Formula  Space group  Case  Method  Theoretical band gap [eV]  measured
(11-20) Al2In3P4Sb surface  R3m, rhombohedral  4.1 Å film  r2SCAN meta-GGA  2.13  -
(100) NaRbO surface  P4/nmm, tetragonal  4.0 Å film  DFT (PBEsol)  0.82  -
clinopyroxene ZnCaGe2O6  -  -  HISS  5.58  -
(10-10) Al2GaAs3 surface  P63mc, hexagonal  10.4 Å film  HSE06 hybrid DFT  1.90  -
AgY4Mg3  P4/mmm, tetragonal  -  SG4  0.00  -
W12Al2Nb  I4/m, tetragonal  -  HSE06 hybrid DFT  0.00  -
(10-10) Al5NiSc3 surface  P-62m, hexagonal  5.8 Å film  r2SCAN meta-GGA  0.00  -
Ti2Pt  -  (100) film, about 8 Å thick, with Ag for the outermost Pt  HISS  0.00  -
(001) GaMnGe surface  I4/mmm, tetragonal  5.7 Å film  rVV10+SOC  0.00  -
Au6Mg5Cu3  Amm2  -  HSE06 hybrid DFT  0.00  -
Sn3InLa3  C2/m, monoclinic  -  HSE06 hybrid DFT  0.00  -
β-PbO2  P42/mnm  (110) surface, 14.1 Å film  HSEsol  0.65  bulk PbO2 (β, P42/mnm): optical gap 1.7 eV
(100) Ni8Sb surface  I4/mmm, tetragonal  11.3 Å film  HSE12s  0.00  -
LaSeO3F  P21/m  (010) surface, 3.7 Å film  HSE06 hybrid DFT  4.84  -
(001) scheelite-type ScLiF4 surface  -  12.5 Å film  HSE06 hybrid DFT  8.49  -
GaInCa3  -  thin film exposing the (001) face, about 8 Å thick ({110} on the underlying tetragonal axes), with Li for the outermost Ca  HISS  0.00  -
(11-20) Cu2YCaGe2 surface  P-3m1, trigonal  6.3 Å film  HISS  0.00  -
Cd4MgS5  R3m, rhombohedral  -  DFT-LDA  1.24  -
(001) SnGe5 surface  P21/m, monoclinic  10.1 Å film, hydrogen-capped  MS0  0.30  -
(110) YCa4Se5 surface  I4/m, tetragonal  13.0 Å film  HSE06 hybrid DFT  0.00  -
In3AlGaP5  C2221  -  HSE06 hybrid DFT  2.00  -
(001) ScGe2 surface  Cmcm, orthorhombic  9.4 Å film  HSE06 hybrid DFT  0.00  bulk ScGe2 (Cmcm): band gap 0 eV (a metal, no gap)
(10-10) SnAuSc surface  P63mc, hexagonal  7.8 Å film  HSEsol  0.00  -
MnFeAl2  Cmcm  (110) surface, 8.1 Å film  r2SCAN meta-GGA  0.00  -
GaCsH2  P21/m, monoclinic  -  RS-DDH  1.61  -
GeTeSe  P21/c  -  r2SCAN+D3(BJ)  0.44  -
RuTi2Si2  -  thin film exposing the (100) face, about 9 Å thick (on the ordered crystal's own axes), with V for the outermost Ti  HSE06 hybrid DFT  0.00  -
(110) GaZnIr2 surface  P4/mmm, tetragonal  12.7 Å film  HISS  0.00  -
(010) ZrAg2Sr2S5 surface  C2/m, monoclinic  5.8 Å film  HSE06 hybrid DFT  1.01  -
AlTi  R-3m, rhombohedral  -  HISS  0.00  AlTi (P4/mmm): band gap 0 eV (metallic, no gap)
(100) Al2PAs surface  Pca21, orthorhombic  3.4 Å film  DFT-LDA  1.88  -
powellite (MoCaO4)  -  -  HSE06 hybrid DFT  5.07  band gap 4.76 eV (single crystal, optical absorption edge)